Simulation summary

Within DFT (PBE), cubic B₃C₃Y (Pm3̄n) (spin-paired calculation) is found to have an energy of formation of -0.06 eV per atom. Within DFT (r2SCAN), cubic LuTaTc₂ (Fm3̄m) is found to have a volume of 17.0 Å³ per atom. Within DFT (r2SCAN), tetragonal AsCo₂CsTe (I4mm) is found to have a net moment of 0.00 μB per atom. Within DFT (r2SCAN), Be2UZrN4 (I-4) is found to have an energy of formation of -1.09 eV per atom. Ba2FeO4 (C2/m) was studied in DFT (r2SCAN), where its net moment equals 0.00 μB per atom. orthorhombic strontium diiodide (Pnma) was studied in DFT (r2SCAN), where its energy of formation equals -1.96 eV per atom. As measured, SrI2 (orthorhombic, Pbca) has a formation enthalpy of -568 kJ/mol. hexagonal AsCuK (P6₃/mmc) was studied in DFT (r2SCAN), where its energy of formation equals -0.31 eV per atom. rhombohedral LaLiP₂Sn (R3̄m) was studied in DFT (r2SCAN), where its density equals 4.57 g/cm³, its energy above competing phases equals 31 meV/atom and its cohesive energy equals 4.05 eV/atom. Within DFT (PBE), CeY2Si2 (P4/mbm) is found to have a net moment of 0.22 μB per atom. rhombohedral BiNaSe₂ (R3̄m) was studied in r2SCAN+rVV10, where its shear modulus equals 25 GPa and its Young's modulus equals 63 GPa. Within DFT (r2SCAN), tetragonal BaO₆PbTi₂ (P4mm) is found to have a density of 6.85 g/cm³, an energy above competing phases of 6 meV/atom and a cohesive energy of 6.10 eV/atom. Within r2SCAN+rVV10, tetragonal KRh₂Sb₂ (I4/mmm) is found to have a density of 6.60 g/cm³, an energy above competing phases of -19 meV/atom, a cohesive energy of 4.16 eV/atom and a states at Fermi level of 0.34 per eV per atom. rhombohedral Ca₂NbO₆Y (R3̄) was studied in r2SCANh, where its computed least direct gap equals 5.32 eV, its density equals 4.35 g/cm³ and its energy above competing phases equals 36 meV/atom. Within DFT (r2SCAN), NiPdBi2 (P-3m1) is found to have a shear modulus of 31 GPa and a Young's modulus of 86 GPa. CuZnBeSe3 (Cc) was studied in DFT (r2SCAN), where its volume equals 19.9 Å³ per atom. Within DFT (r2SCAN), tetragonal Al₂EuPt₂ (I4/mmm) is found to have a volume of 19.2 Å³ per atom. Within DFT (PBE), monoclinic AlBeO₄V (C2/m) is found to have a density of 4.00 g/cm³, an energy above competing phases of 123 meV/atom, a cohesive energy of 6.12 eV/atom and a states at Fermi level of 0.27 per eV per atom. β-manganese(II) pyrovanadate (C2/m) was studied in PBE+U (remark: the magnetic order is undecided), where its largest atomic moment equals 4.20 μB, its magnetisation equals 0.79 T and its lead of parallel spins over the best other order equals 0.0 meV per magnetic atom. Experiment gives Mn2V2O7 (alpha, triclinic, P-1) an ordered moment of 5.19 μB (single crystal, for Mn, 4 K, single-crystal neutron diffraction refinement). tetragonal Br₅Mn₂Rb₉Se₄ (I4/mmm) was studied in r2SCAN+rVV10, where its net moment equals 0.00 μB per atom. tetragonal Co₂FeGa₅ (P4₂/m) was studied in DFT (r2SCAN), where its computed band gap equals 0.00 eV. orthorhombic Co₂Gd₆Sn (Immm) was studied in DFT (PBE), where its net moment equals 4.80 μB per atom. CsSrSb (P4/nmm) was studied in r2SCAN+rVV10, where its volume equals 47.2 Å³ per atom. Within DFT (PBE), rhombohedral B₂LuO₆Sc (R3̄c) is found to have an energy of formation of -3.02 eV per atom. Within r2SCAN+U+rVV10, tetragonal O₅Sr₃V (P4/mmm) is found to have a volume of 14.0 Å³ per atom. monoclinic B₅Co₂CrFe₂ (P2₁/m) (metal: Mg, role: anode) was studied in DFT (r2SCAN), where its capacity for Mg down to 0.05 V equals 0 mAh/g. monoclinic ordered ZrI₀.₅Br₁.₅ (Pm) was studied in hybrid DFT (HSE06), where its computed least direct gap equals 0.84 eV. Within r2SCAN linear response, tetragonal O₄Sr₂Tc (I4/mmm) is found to have a magnon bandwidth by linear response of 216 meV, a Curie-Weiss temperature by linear response of -995 K and a magnon speed by linear response of 93.0 km/s. trigonal Br₆Mg₂Zr (P3m1) was studied in evGW0 from PBE, where its least direct gap by evGW0 equals 1.87 eV. Within r2SCAN+U, rhombohedral Fe₂GaMoO₆ (R3) is found to have a magnetisation of 0.33 T and a lead of parallel spins over the best other order of -185 meV per magnetic atom. cubic Cl₆CuK₂Rh (Fm3̄m) (spin-paired calculation) was studied in HSEsol, where its computed least direct gap equals 2.03 eV and its density equals 3.44 g/cm³. Within DFT (r2SCAN), orthorhombic AsNbO₄ (Pna2₁) is found to have a net moment of 0.00 μB per atom. rhombohedral bismuth oxyselenide (R3̄) was studied in r2SCAN+D4, where its density equals 8.35 g/cm³.